Crystal & Space group & Case & Functional & Remark & Result & lab value \\
\hline
molybdenum mononitride & P6_3/mmc & +1.6% biaxial strain in the (0001) plane & r2SCAN meta-GGA & - & electronic density of states near the Fermi level (within about 0.2 eV) 0.380 states/eV per atom; energy relative to the unstrained structure 11.02 meV atom⁻¹; ⟨σ∥⟩ (tension positive) 10.79 GPa & - \\
Ge2Si3C3Sn2 & R3m & +2% biaxial strain in the (0001) plane & DFT (PBEsol) & - & εzz (z normal to the (0001) plane) -0.771 % & - \\
cubic zinc selenide & - & - & Stillinger-Weber (force field) & without LO-TO splitting & highest-frequency Γ mode without LO–TO splitting 338 cm-1 & highest zone-centre phonon = 205 cm⁻¹ (zinc blende, powder, 300 K, Raman scattering) \\
aluminum chloride & C2/m & - & r2SCAN+D3(BJ)-ATM & - & computed lowest direct bandgap 5.939 eV & - \\
ReNbGe2Si2 & Cm & -1% biaxial strain in the (001) plane & DFT (PBE) & - & electronic density of states near the Fermi level (within about 0.2 eV) 0.229 states/eV per atom & - \\
CoSBr & Pmmn & - & r2SCAN meta-GGA & - & total magnetic moment per atom 0.0 Bohr magnetons per atom & - \\
Pb2HfSnO6 & P4/mmm & - & DFT (PBE) & - & computed lowest direct bandgap 2.514 eV & - \\
SnPb6AlZr10 & P-31m & +1.5% uniaxial strain along [11-20] & MACE-MPA-0 (machine-learned potential) & - & energy relative to the unstrained structure 2.528 meV atom⁻¹; axial stress under uniaxial loading (tensile positive) 2.317 GPa & - \\
orthorhombic lead chloride & - & +1.6% uniaxial strain along [100], other dimensions held & DFT (PBEsol) & - & average nearest-neighbor distance ⟨dNN⟩ 2.840 Å; minimum first-shell distance around Cl 2.817 Å; maximum distance from Cl to its first-shell neighbors 3.107 Å & - \\
famatinite Ga0.75Al0.25As & - & +0.5% biaxial strain in the (100) plane & GFN1-xTB (tight binding) & - & cell volume per atom 24 A^3/atom & - \\
Cu4AgNi & Pm & - & DFT (PBEsol) & - & a-axis lattice constant 4.413 Å; cell parameter along the b axis 2.624 Å; lattice parameter c 6.277 Å; crystal density 9.622 g/cm3; average nearest-neighbor distance ⟨dNN⟩ 2.494 Å; lattice parameter β (conventional cell) 92.28 ° & - \\
wurtzite BP & P63mc & - & DFT-LDA & - & computed Eg 0.8 eV & BP (adamantine, F-43m): band gap = 2.0 eV (300 K) \\